Sc2Te2Se (space group Immm) was studied in LAK (remark: doubtful: it includes the strain energy of another functional's geometry), where its E_form equals -1.42 eV per atom.
IrPd5 (space group C2/m) was studied in PET-OMat-S (machine-learned potential), where its E_form equals 0.06 eV per atom.
Li2CaPH (space group Cmcm) was studied in SevenNet-0 (machine-learned potential), where its E_form equals -0.72 eV per atom.
Pt3Cu5 (space group P4mm) was studied in SevenNet-l3i5 (machine-learned potential), where its E_form equals -0.12 eV per atom.
Within vdW-DF2, Fe2InSi (space group P4/mmm) (remark: doubtful: it includes the strain energy of another functional's geometry) is found to have an E_form of 0.46 eV per atom.
Within r²SCAN, Y3Pd3CdPb2 (space group Amm2) is found to have an E_form of -0.80 eV per atom.
Within mBEEF, Ag2MnSiSe4 (space group I-4) (remark: doubtful: it includes the strain energy of another functional's geometry) is found to have an E_form of -0.47 eV per atom.
HgSnSe (space group P3m1) was studied in HSE06 (remark: doubtful: it includes the strain energy of another functional's geometry), where its E_form equals -0.19 eV per atom.
Within SCAN, Sn3Ge2Si3 (space group P3m1) (remark: doubtful: it includes the strain energy of another functional's geometry) is found to have an E_form of 0.20 eV per atom.
ordered SbGaSe1.5Te1.5 (space group P2/m) was studied in rev-vdW-DF2, where its E_form equals -0.20 eV per atom.
Within rVV10, Pb2Sb2S3Po2 (space group P-3m1) is found to have an E_form of -0.39 eV per atom.
wurtsalt ZnZrN2 was studied in r²SCAN, where its E_form equals -1.12 eV per atom.
Within HSE06, SnTiSe3Te (space group Cm) (remark: doubtful: it includes the strain energy of another functional's geometry) is found to have an E_form of -0.69 eV per atom.
BaPbTaNbO6 (space group F-43m) was studied in MACE-MPA-0 (machine-learned potential), where its E_form equals -2.55 eV per atom.
Within r²SCAN+rVV10, the Ti-Ag-Pd-Zn compound Ti8AgPdZn2 (space group I4/mmm) is found to have an E_form of -0.22 eV per atom.
Within PET-MAD-S 1.6 (machine-learned potential), In4GaAlSb6 (space group Cm) is found to have an E_form of -0.23 eV per atom.
Within PBEsol, KGeO (space group I4/mmm) is found to have an E_form of -0.94 eV per atom.
Within r²SCAN+rVV10, TaSnS3Se (space group Pm) is found to have an E_form of -0.81 eV per atom.
the mercury beryllium sulfide Hg2Be5S7 (space group I-4m2) was studied in optB88-vdW (remark: doubtful: it includes the strain energy of another functional's geometry), where its E_form equals -0.91 eV per atom.
the Li-Mg-Pd-Pb compound LiMgPdPb (space group F-43m) was studied in MACE-MPA-0 (machine-learned potential), where its E_form equals -0.43 eV per atom.
Within SG4, Rb2AsGeH (space group P21/m) is found to have an E_form of -0.23 eV per atom.
CdSbO2Cl (space group C2/m) was studied in PBEsol, where its E_form equals -1.18 eV per atom.
Within LDA, Zn3SiGe2C3S3 (space group P31m) (P31m order with 33% unlike pairs) (remark: doubtful: it includes the strain energy of another functional's geometry) is found to have an E_form of -0.08 eV per atom.
Within MACE-MPA-0 (machine-learned potential), the Ag-Pd compound Ag6Pd (space group R-3) is found to have an E_form of -0.03 eV per atom.
Within HSE06, ordered Sn0.5Ge0.5Se (space group R-3m) (remark: doubtful: it includes the strain energy of another functional's geometry) is found to have an E_form of -0.26 eV per atom.
Sr2Mn2CP2 (space group C2/m) was studied in MS-B86bl (remark: doubtful: it includes the strain energy of another functional's geometry), where its E_form equals -0.51 eV per atom.
Within r²SCAN, the barium ruthenium oxide Ba3RuO6 (space group C2/m) is found to have an E_form of -2.31 eV per atom.
CrPt4Ni3 (space group I4/mmm) was studied in HSE06 (remark: doubtful: it includes the strain energy of another functional's geometry), where its E_form equals -0.33 eV per atom.
Within PET-MAD-S 1.6+D3(BJ) (machine-learned potential), ordered SnSe1.25S0.75 (space group Pm) is found to have an E_form of -0.49 eV per atom.
L12 FePd3 was studied in PBEsol, where its E_form equals -0.08 eV per atom. In experiments on it, the formation enthalpy is -63.99 kJ/mol (high-temperature direct synthesis calorimetry).
the Hf-Mo-Fe compound HfMoFe (space group Imma) was studied in SevenNet-0 (machine-learned potential), where its E_form equals -0.29 eV per atom.
Within PBEsol, the sodium tin chloride NaSnCl3 (space group Cm) is found to have an E_form of -1.35 eV per atom.